First-principles data

## anti-CdI2-type tantalum hemicarbide, -2.4% (0001) biaxial strain
r²SCAN results
cell volume per atom: 13 Å^3/atom
experimental value: unstrained Ta2C (P-3m1): volume = 13.77 Å³/atom (293 K, diffraction)

## minrecordite CaZnC$_{2}$O$_{6}$
PBEsol results
cell volume per atom: 11 Å^3/atom

## zinc-blende beryllium telluride
GFN1-xTB (tight binding) results
cell volume per atom: 21 Å^3/atom

## β-lithium nitride
PBEsol results
cell volume per atom: 8 Å^3/atom
experimental value: Li3N (P6/mmm): volume = 11.36 Å³/atom (diffraction)

## tetragonal TaNbRu$_{2}$ (space group P4/mmm)
rev-vdW-DF2 results
cell volume per atom: 16 Å^3/atom

## TiMo (space group Pm-3m)
r²SCAN results
cell volume per atom: 16 Å^3/atom

## rock-salt sodium bromide
LDA results
cell volume per atom: 25 Å^3/atom
experimental value: volume = 26.65 Å³/atom (305 K, diffraction)

## TiTaVC2 (space group R3m)
PBEsol results
cell volume per atom: 11 Å^3/atom

## AlB2-type niobium diboride (space group P6/mmm)
rev-vdW-DF2 results
cell volume per atom: 9 Å^3/atom

## tetragonal MoRuRhAl (space group P4mm)
PET-OMat-S (machine-learned potential) results
cell volume per atom: 14 Å^3/atom

## hcp lanthanum, external pressure of 8 GPa
PBEsol results
cell volume per atom: 27 Å^3/atom
experimental value: La (Fm-3m) at ambient pressure: volume = 37.13 Å³/atom (diffraction)

## tetragonal LaRuC (space group P4/nmm)
PBEsol results
cell volume per atom: 19 Å^3/atom

## hexagonal boron nitride (space group P$\bar{6}$m2), external pressure of 1.5 GPa
GFN1-xTB (tight binding) results
cell volume per atom: 9 Å^3/atom
experimental value: BN (F-43m) at ambient pressure: volume = 5.91 Å³/atom (diffraction)

## zinc-blende AlAs (space group F-43m), -1% uniaxial strain along [001]
PET-MAD-S 1.6 (machine-learned potential) results
cell volume per atom: 23 Å^3/atom
experimental value: unstrained AlAs (F-43m): volume = 22.67 Å³/atom (diffraction)

## cubic InB$_{3}$N$_{4}$ (space group P$\bar{4}$3m), +0.75% (001) biaxial strain
r²SCAN results
cell volume per atom: 8 Å^3/atom

## fluorite-type platinum dialuminide (space group Fm$\bar{3}$m), external pressure of 1.5 GPa
PET-OMat-S (machine-learned potential) results
cell volume per atom: 17 Å^3/atom
experimental value: PtAl2 (Fm-3m) at ambient pressure: volume = 17.20 Å³/atom (diffraction)

## cubic Tl$_{3}$TaS$_{4}$ (space group I$\bar{4}$3m)
PBEsol results
cell volume per atom: 27 Å^3/atom
experimental value: volume = 28.20 Å³/atom (diffraction)

## sphalerite-type cadmium selenide
Stillinger-Weber (force field) results
cell volume per atom: 28 Å^3/atom
experimental value: CdSe (P63mc): volume = 28.05 Å³/atom (diffraction)

## B1 lithium chloride, external pressure of 2 GPa
PBEsol results
cell volume per atom: 16 Å^3/atom
experimental value: LiCl (Fm-3m) at ambient pressure: volume = 17.00 Å³/atom (diffraction)

## half-Heusler LiAlSi
PBEsol+D3 results
cell volume per atom: 17 Å^3/atom
experimental value: volume = 17.38 Å³/atom (diffraction)

## B3 beryllium selenide, -0.75% (001) biaxial strain
PET-MAD-S 1.6 (machine-learned potential) results
cell volume per atom: 17 Å^3/atom

## defect chalcopyrite cadmium thiogallate, external pressure of 6 GPa
PBEsol results
cell volume per atom: 20 Å^3/atom
experimental value: CdGa2S4 (I-4) at ambient pressure: volume = 22.37 Å³/atom (diffraction)

## tetragonal lithium cyanamide (space group I4/mmm)
WC results
cell volume per atom: 12 Å^3/atom
experimental value: volume = 11.78 Å³/atom (diffraction)

## CaCd2Sb2 (space group P-3m1)
PBEsol results
cell volume per atom: 28 Å^3/atom
experimental value: volume = 28.44 Å³/atom (diffraction)